Task: estimate the GGA-PBE result for MgSnN2 in R3m.
Answer: volume 14.5 Å^3/atom

Task: estimate the GGA-PBEsol result for a 2D form of CdI2 (strained +2.25% along both in-plane axes).
Answer: lowest ω_opt(Γ) (< 0 if imaginary) 49.92 cm-1

Task: estimate the r²SCAN result for Mo2Pt3Pd in Pmm2 (+2% equibiaxial strain in (001), other strain components zero).
Answer: theoretical energy band gap 0.00 eV

Task: estimate the PET-OMat-S+D3(BJ) (machine-learned potential) result for SrBiO2Cl in Cmcm.
Answer: volume 20.0 Å^3/atom

Q: What does r²SCAN give for Cs2InBiCl6 in P4/mmm?
A: The theoretical energy band gap is 0.00 eV.

Q: What does PBE0 give for ZrSnCl8 in P2?
A: The theoretical direct band gap is 4.409 eV.

Task: estimate the GGA-PBE result for 1T-PdTe2.
Answer: density of electronic states g(E) within roughly 0.2 eV on either side of the Fermi level 0.465 states/eV per atom and average electron speed at the Fermi level 7.070 10⁵ m/s

Q: What does MACE-MPA-0 (machine-learned potential) give for ordered Mg0.2Zn0.8O in P3m1 (+0.5% biaxial strain parallel to (0001))?
A: The strain energy is 0.404 meV per atom and the average in-plane normal stress (+ tensile, − compressive) is 1.039 GPa.

Q: What does GGA-PBE give for NdFe4P4 in I4/m?
A: The volume is 14.0 Å^3/atom.

Task: estimate the GGA-PBE result for YSc2GaN4 in P4/mmm (+0.75% biaxial strain parallel to (001)).
Answer: volume 12.3 Å^3/atom

Q: What does GGA-PBE give for Al4N3F3 in C2 (-2% biaxial strain parallel to (001))?
A: The CBM effective mass is 0.36 m_0.

In the lab, CeAg2Ge2 (I4/mmm) shows a saturation moment per atom of 0.32 μB (in a saturating field, along a, 2 K, SQUID magnetisation at 70 kOe along [100]).
Q: What does AM05 give for CeAg2Ge2 in I4/mmm?
A: The net magnetic moment μ is 0.15 μB/atom.

Q: What does GFN1-xTB (tight binding) give for HfSi5C6 in P3m1?
A: The CBM effective mass is 4.30 m_0.

Task: estimate the r²SCAN result for Sr4Co6SO16 in Fmm2.
Answer: net magnetic moment μ 0.00 μB/atom

Task: estimate the GGA-PBE result for ordered YSc1.5In0.5N3 in Cm (-2.4% biaxial strain parallel to (001)).
Answer: CBM effective mass 0.25 m_0

Task: estimate the r²SCAN result for ordered CsSrBr0.5Cl2.5 in I4/mmm (remark: doubtful).
Answer: hole effective mass (harmonic mean over directions) 1.770 m_0

Task: estimate the MACE-MPA-0 (machine-learned potential) result for CoPtGeSi in Pm (remark: without LO-TO splitting).
Answer: maximum zone-center phonon frequency (no LO-TO splitting) 360 cm-1

Task: estimate the r²SCAN result for MoP2 in Cmc21 (under +1.5% shear between [100] and [010]).
Answer: avg. NN distance r_NN 2.259 Å, distance from molybdenum to the closest atom in its first coordination shell 2.471 Å and maximum first-shell bond length around molybdenum 2.510 Å

Task: estimate the SevenNet-l3i5 (machine-learned potential) result for NbSi4C3Ge2 in P3m1 (at p = 3 GPa).
Answer: volume 13.8 Å^3/atom

Q: What does GGA-PBE give for ordered Hf0.5Ti0.5Se2 in P-4m2 (remark: without LO-TO splitting)?
A: The maximum zone-center phonon frequency (no LO-TO splitting) is 227 cm-1.

Q: What does GGA-PBEsol give for Pb2SnCd2Te5 in R3m?
A: The volume is 30.1 Å^3/atom.

Task: estimate the GGA-PBE result for Mg4SeTe3 in P3m1 (+1.5% biaxial strain in the (0001) plane).
Answer: static dielectric constant κ 8.3

Task: estimate the PET-OMAD-S (machine-learned potential) result for InBAl2N4 in Pmm2.
Answer: volume 10.5 Å^3/atom

Q: What does HSE06@PBE give for Hf2SnO6 in P-3m1?
A: The theoretical energy band gap is 4.12 eV.